Simulation summary

## rhombohedral BiSbSe2Te (space group R3m, rhombohedral), freestanding sheet, 1 layer thick
HSE06@PBE results
computed band gap: 1.38 eV
lab value: bulk BiSbSe2Te (tetradymite solid solution, R-3m): band gap = 0.3 eV (77 K, scanning tunneling spectroscopy)

## L10 CuNi (space group P4/mmm, tetragonal), (110) face, 10.5-Å-thick slab
DFT-LDA results
remark: doubtful
density of states within about 0.2 eV of the Fermi level: 1.344 states/eV per atom

## tetragonal Pb6Se7Sn (space group I4/mmm, tetragonal), neutral lead vacancy (site 2 of 3), supercell size: 28 atoms
GGA-PBE results
mean outward shift of the defect site's first shell of neighbours: 0.040 Å
largest shift of a host atom: 0.318 Å

## MgS2 (space group R-3m), (11-20) surface, 3.9 Å film
rVV10 results
ionization energy: 5.70 eV

## monoclinic Cu3Se2 (space group Cm, monoclinic)
optB88-vdW results
density of states within about 0.4 eV of the Fermi level: 0.566 states/eV per atom

## Cu2O (space group Pn-3m), (111) surface, 12.5 Å film
r2SCAN+rVV10 results
remark: doubtful: it includes the strain energy of another functional's geometry
surface energy: 1.19 J/m²

## monoclinic GeO4Sn (space group P2_1/c, monoclinic), (010) face, 9.4-Å-thick slab
PBE0@PBE results
ionization energy: 9.79 eV

## SiGeC2 (space group P31m)
WC results
remark: doubtful: it includes the strain energy of another functional's geometry
formation energy: 0.30 eV per atom

## Ge3Si3N8 (space group P-6), neutral Si vacancy, 28-atom cell, from the pure elements
PET-OMat-S+D3(BJ) (machine-learned potential) results
formation energy: 11.59 eV

## trigonal SSn3Te2 (space group P-3m1, trigonal), (10-10) face, 7.5-Å-thick slab
GGA-PBEsol results
ionization energy: 4.92 eV

## trigonal Ni2Pd (space group P-3m1, trigonal)
WC results
density of states within about 0.4 eV of the Fermi level: 1.462 states/eV per atom
spin polarisation near the Fermi level: -66.15 %
largest spin moment on one atom: 0.738 μB

## monoclinic Ge3SSeTe (space group Cm, monoclinic), (010) face, 4.0-Å-thick slab
GGA-PBE results
surface energy: 0.15 J/m²

## rock-salt lead monoselenide, (001) face, 15.3-Å-thick slab
HSE06@PBE results
electron affinity: 3.67 eV
lab value: PbSe (Fm-3m): electron affinity = 4.2 eV

## trigonal tellurium, substitutional antimony atom, 3.7% Sb doping
PBE+D3(BJ) results
lattice constant a: 4.389 Å
lattice constant c: 5.819 Å
mean distance from the doped site to its 2 nearest neighbours: 2.908 Å
change in volume per atom: 1.487 %

## tantalum disilicide, film with its surfaces parallel to the (0001) planes, t ≈ 9 Å, outermost Ta atoms replaced with Mo
PW91 results
density of states within about 0.2 eV of the Fermi level: 0.630 states/eV per atom

## AuCuSn2 (space group P312), (11-20) surface, 11.0 Å film
DFT-LDA results
density of states within about 0.2 eV of the Fermi level: 0.440 states/eV per atom